tetragonal Au2CuSbS4 (I-42m)
functional: r2SCAN meta-GGA
softest optical mode frequency at q = 0 (negative if unstable): -45.98 1/cm

cubic lead diselenide (Pa-3), (111) biaxial strain, ε = +2.4%
functional: HSE06 hybrid DFT
volume: 32.0 Å³/atom

NiAlH6 (R-3)
functional: HSE06 hybrid DFT
theoretical VBM–CBM gap: 0.00 eV

orthorhombic zirconium monoboride (Cmcm)
functional: r2SCAN+SOC
N(E) within ~0.4 eV of E_F: 0.617 states/eV per atom

orthorhombic Ta7Mo (Cmmm), (010) biaxial strain, ε = -0.8%
functional: optPBE-vdW
volume: 17.9 Å³/atom

rhombohedral Cu2HgO3 (R-3m)
functional: DFT (PBEsol)
softest optical mode frequency at q = 0 (negative if unstable): -58.46 1/cm

orthorhombic Ga2BP3 (Cmc21)
functional: DFT (PBEsol)
bulk modulus K: 106 GPa

tetragonal ordered Mg0.6Zn0.4Te (I-4m2)
functional: HSE06 hybrid DFT
theoretical VBM–CBM gap: 2.63 eV

monoclinic ordered SnPtS2Te0.5Se1.5 (Cm)
functional: rVV10
theoretical VBM–CBM gap: 0.23 eV

Li6OSI2 (Fm-3m)
functional: SCAN+rVV10
volume: 16.9 Å³/atom

cubic LiZnSn (F-43m)
functional: PET-OMAD-S (machine-learned potential)
remark: without LO-TO splitting
top zone-centre optical mode: 403 1/cm

orthorhombic Ta2Ni (Fmmm)
functional: HSEsol
volume: 15.0 Å³/atom
observed: Ta2Ni (I4/mcm): volume = 15.69 Å³/atom (diffraction)